Simulation summary

## Sc2Sn3TeO12 (Cmmm), temperature: 300
Boltzmann equation in r2SCAN results
avg. lattice thermal conductivity (LTC) at 300 K with the r2SCAN meta-GGA: 22.5 W/(m K)
worst-direction phonon thermal conductivity k_ph at 300 K (Boltzmann transport, r2SCAN): 17.82 W/(m K)
highest-to-lowest directional ratio of lattice thermal conductivity κ_l at 300 K obtained by solving the BTE with r2SCAN force constants: 1.48
r2SCAN BTE mode-averaged phonon linewidth normalized by frequency at 300 K: 0.97 %
fraction of the phonon thermal conductivity carried by interband tunneling at 300 K (r2SCAN BTE): 1.77 %

## KNa2Pb3Mg3In3Se12 (P2/m)
r2SCAN, of the electrons alone, at long wavelengths results
birefringence: 0.331
refractive index n: 2.833

## r-BN
r2SCAN meta-GGA results
shear modulus: 93 GPa
Young modulus: 226 GPa
experimental value: BN (cubic, F-43m): shear modulus = 405 GPa (polycrystal, 298 K, binderless sintered, grain size 2-12 um); BN (phase not stated): Young's modulus = 85.91 GPa (ceramic, 296 K, hot-pressed, parallel orientation)

## CaCuP (P63/mmc)
HSE06 with spin-orbit coupling where it matters, over all directions results
effective mass of electrons: 0.73 m_0

## tetragonal Nb8Mo6O7 (P4/mmm)
r2SCAN meta-GGA results
bulk modulus B_0: 252 GPa

## Y3Se2S (Immm)
DFT (PBEsol) results
line resistivity at 8 nm linewidth and 300 K (square cross-section): 31.1 uOhm cm

## rhombohedral Ba3Y4O9 (R32)
r2SCAN meta-GGA results
density: 5.55 g/cm^3
signed distance to the hull of all other phases (positive above): 24 meV per atom
cohesion energy: 6.47 eV/atom

## C49-TiSi2
r2SCAN meta-GGA results
mean atomic volume: 14.2 A^3/atom
experimental value: TiSi2 (Fddd): volume = 14.14 Å³/atom (diffraction)